DFT results

## Cd₃Se₂Te [I4̄m2, tetragonal]
DFT (PBEsol) results
cell volume per atom: 30 Å³/atom

## vanadium(III) oxychloride (VOCl) [C2/m, monoclinic]
HSE06+D3(BJ) results
cell volume per atom: 16 Å³/atom
lab value: VOCl (Pmmn): volume 16.44 Å³/atom (diffraction)

## IrZnNaH₆ [F4̄3m, cubic]
DFT (PBEsol) results
cell volume per atom: 8 Å³/atom

## SnPbSc₂O₆ [R3, rhombohedral], (0001) biaxial strain, ε = +2%
DFT (PBEsol) results
cell volume per atom: 13 Å³/atom

## Pb₂Ru [I4/mcm, tetragonal]
DFT (r2SCAN) results
cell volume per atom: 22 Å³/atom

## CoSrO₆I [P312, trigonal]
DFT (PBEsol) results
cell volume per atom: 13 Å³/atom

## Ta5Hg [P4/mmm]
rev-vdW-DF2 results
cell volume per atom: 19 Å³/atom

## AlSr₃O [Pm3̄m, cubic]
TM results
cell volume per atom: 27 Å³/atom